Q: What does PET-OMat-S (machine-learned potential) give for BaHfSn2O7 in Imma, No. 74?
A: The lowest optical phonon at the zone centre (negative if imaginary) is -183.4 cm⁻¹.

Task: estimate the PBE+U result for Ba2SrCr2O7 in I4/mmm, No. 139.
Answer: lattice constant a 3.980 Å and lattice constant c 20.85 Å

Task: estimate the SevenNet-0 (machine-learned potential) result for Cu2GaAlO4 in P-3m1, No. 164.
Answer: elastic constant C44 24.17 GPa

Task: estimate the GFN1-xTB (tight binding) result for boron arsenide in P63/mmc, No. 194 (P = 3 GPa).
Answer: volume 15.7 Å³ per atom
In experiments on BAs (F-43m) at ambient pressure, the volume is 13.63 Å³/atom (diffraction).

Task: estimate the SevenNet-0 (machine-learned potential) result for cobalt(II) selenide in Fm-3m, No. 225 (P = 3 GPa).
Answer: enthalpy relative to the P63/mmc structure 273.0 meV/atom

Task: estimate the PBE result for Ga5P3As2 in R3m, No. 160.
Answer: volume 22.0 Å³ per atom

Q: What does PBEsol give for Co3Ag3Sb2 in P4mm, No. 99?
A: The density of states within about 0.2 eV of the Fermi level is 0.995 states/eV per atom, the spin polarisation near the Fermi level is -53.87 % and the largest spin moment on one atom is 1.597 μB.

Task: estimate the LDA result for a 2D sheet of vanadium(III) chloride.
Answer: work function 5.94 eV

Q: What does PBE give for Cd4Sn2S4TeSe in Amm2 (on the lattice of Pb4Sn2S4TeSe)?
A: The density of states within about 0.4 eV of the Fermi level is 0.176 states/eV per atom.

Task: estimate the PBEsol result for NaLiCu2Se2 in Immm (remark: without LO-TO splitting).
Answer: highest zone-center phonon frequency 335 cm⁻¹

Q: What does PBE give for Li2AuAgZn2 in P-6m2, No. 187?
A: The density of states within about 0.2 eV of the Fermi level is 0.326 states/eV per atom.

Task: estimate the PBEsol result for CoSb6Se2 in P-62m, No. 189.
Answer: formation energy 0.12 eV per atom

Task: estimate the PBEsol+SOC result for SrCa in P4/mmm, No. 123.
Answer: density of states within about 0.2 eV of the Fermi level 1.242 states/eV per atom and mean Fermi velocity 2.815 10⁵ m/s

Q: What does PBE give for SnSi7 in Pm (+1.5% biaxial strain in the (100) plane)?
A: The lowest optical phonon at the zone centre (negative if imaginary) is 50.93 cm⁻¹.

Q: What does PBEsol give for NaTa3O8 in Pmmn (+1.2% uniaxial strain along [010])?
A: The energy relative to the unstrained cell is 0.633 meV/atom and the uniaxial stress, positive in tension is 1.335 GPa.

Q: What does PBEsol give for Mg3Cd3S5Se in P3m1, No. 156?
A: The volume is 24.2 Å³ per atom.

Q: What does rigid-ion Morse (force field) give for rhombohedral BaTiO3 in R3m (+1.6% biaxial strain in the (10-10) plane, other dimensions held) (remark: without LO-TO splitting)?
A: The highest zone-center phonon frequency is 626 cm⁻¹.
In experiments on unstrained BaTiO3 (R3m), the highest zone-centre phonon is 522 cm⁻¹ (single crystal, Raman scattering).

Q: What does vdW-DF give for KCNSe in Pbcm, No. 57?
A: The formation energy is -0.50 eV per atom.

Q: What does PBE+D3(BJ) give for CuC5N3H4S in P21 (at 2 GPa)?
A: The volume is 10.4 Å³ per atom.
When CuC5N3H4S (P21) at ambient pressure is measured, the volume is 12.08 Å³/atom (293 K, diffraction).

Task: estimate the PBE result for Al4C2Sn in R3m.
Answer: formation energy 0.08 eV per atom

Q: What does PBE give for rocksalt titanium mononitride?
A: The density is 5.356 g/cm³, the mean distance to the nearest neighbour is 2.125 Å, the lattice constant a is 4.249 Å and the mean distance from the N site to its 6 nearest neighbours is 2.125 Å.
Measurements on TiN (Fm-3m) find a density of 5.43 g/cm³ (theoretical density) and a = 4.24 Å (cubic, 298 K).

Q: What does TPSS give for PtAgCuAl in Pmmm (-1% uniaxial strain along [010])?
A: The density of states within about 0.2 eV of the Fermi level is 0.372 states/eV per atom and the mean Fermi velocity is 7.215 10⁵ m/s.

Q: What does vdW-DF give for Sb4SeS in P-3m1, No. 164?
A: The volume is 31.3 Å³ per atom.

Q: What does PBEsol give for LaPd2Si2 in I4/mmm?
A: The density is 7.598 g/cm³, the mean distance to the nearest neighbour is 2.596 Å, the lattice constant a is 4.246 Å, the lattice constant c is 9.890 Å and the mean distance from the La site to its 16 nearest neighbours is 3.246 Å.
Experiment gives LaPd2Si2 (I4/mmm) a = 4.284, c = 9.862 Å (ThCr2Si2-type tetragonal, powder X-ray diffraction).

Task: estimate the LAK result for ZrTiSe2Te2 in P2/m (-2.4% biaxial strain in the (001) plane).
Answer: density of states within about 0.2 eV of the Fermi level 0.239 states/eV per atom

Q: What does PET-OMat-S (machine-learned potential) give for SrBeTiPb2 in P4/nmm, No. 129 (remark: without LO-TO splitting)?
A: The highest zone-center phonon frequency is 379 cm⁻¹.

Task: estimate the PBEsol result for Ba2TiSnO6 in P4mm (-1.5% uniaxial strain along [110]).
Answer: lattice constant a 5.686 Å, lattice constant c 4.156 Å, density 6.641 g/cm³, mean distance to the nearest neighbour 2.129 Å, shortest distance from O to its first shell of neighbours 1.818 Å and longest distance from O to its first shell of neighbours 2.085 Å

Q: What does rev-vdW-DF2 give for Sc2Ge2Se5 in P-3m1, No. 164?
A: The formation energy is -1.04 eV per atom.

Q: What does PBE give for beta-TaNO in P21/c (-4.5% biaxial strain in the (001) plane)?
A: The volume is 10.3 Å³ per atom.
When unstrained TaNO (P21/c) is measured, the volume is 10.76 Å³/atom (diffraction).

Q: What does r2SCANh give for Ce2SnPbO6 in R3?
A: The calculated smallest direct gap is 2.240 eV.

Q: What does PBEsol give for potassium hexachlorotungstate(IV) in Fm-3m, No. 225?
A: The bulk modulus is 17 GPa.

Task: estimate the PBEsol result for HfZr3Si4 in Pmmn (on the lattice of HfTi3Si4).
Answer: mean distance to the nearest neighbour 2.606 Å and mean distance from the Zr site to its first shell of neighbours 2.787 Å